zinc-blende indium mononitride, -1.5% biaxial strain in the (110) plane by GFN1-xTB (tight binding) (remark: without LO-TO splitting) → top zone-centre optical mode 434 cm⁻¹ [experiment: InN (F-43m): highest zone-centre phonon 457 cm⁻¹ (film, Raman scattering)]
trigonal Li₃FrS₂ (space group P3̄m1), -2% biaxial strain in the (10-10) plane by DFT (r2SCAN) → softest optical mode frequency at q = 0 (negative if unstable) -56.89 cm⁻¹, average ε_∞ 2.817, static refractive index n(0) averaged over directions 1.679
SrLa2S2F4 (space group I4/mmm) by DFT-PBEsol → harmonic mean of the directional hole effective masses 0.626 m0, Hill shear modulus 46.85 GPa, Young's modulus (Voigt–Reuss–Hill average) 120.3 GPa, C11 157.1 GPa, C12 58.52 GPa
tetragonal AuPt (space group P4/mmm), 1 + 1 superlattice by r2SCAN+SOC → ρ_0λ along c 10.56 10⁻¹⁶ Ω m²